{"formula": "zinc-blende CdS", "sg": "F-43m", "case": "+2% uniaxial strain along [110]", "xc": "Stillinger-Weber (force field)", "volume [Å³/atom]": 25.1, "experimental value": "unstrained CdS (F-43m): volume 24.81 Å³/atom (diffraction)"}
{"formula": "rock-salt SrO", "sg": "Fm-3m", "xc": "LDA", "volume [Å³/atom]": 16.2, "experimental value": "volume 17.19 Å³/atom (298 K, diffraction)"}